{"formula": "Ni3Sn-type La3Al", "xc": "PBE", "E_form [eV per atom]": -0.2}
{"formula": "γ-ZrH", "sg": "P42/mmc", "xc": "PBE", "atomic volume [Å³/atom]": 13, "experiment": "volume 13.01 Å³/atom (diffraction)"}
{"formula": "Br2 Sr1", "sg": "Fm-3m", "case": "keeping the SrCl2 lattice", "xc": "r2SCAN", "G_VRH [GPa]": 15.49, "Hill-averaged Young's modulus [GPa]": 42.94, "second-order elastic constant C11 [GPa]": 108.3, "second-order elastic constant C12 [GPa]": 40.33, "second-order elastic constant C44 [GPa]": 8.57}
{"formula": "Cu2 Hf1 Hg1 S4", "sg": "I-42m", "xc": "PBEsol", "θD from elastic constants [K]": 192.6}
{"formula": "Mn1 Se1", "sg": "R-3m", "xc": "WC", "largest single-site spin moment (m_max) [μ_B]": 4.107}
{"formula": "Al3 As4 In1", "sg": "P-43m", "xc": "GFN1-xTB (tight binding)", "atomic volume [Å³/atom]": 23}
{"formula": "In5P2As3", "sg": "R3m", "xc": "SevenNet-l3i5+D3(BJ) (machine-learned potential)", "atomic volume [Å³/atom]": 27}
{"formula": "Nb1 O6 Pb2 Sc1", "sg": "Amm2", "xc": "LAK", "atomic volume [Å³/atom]": 15}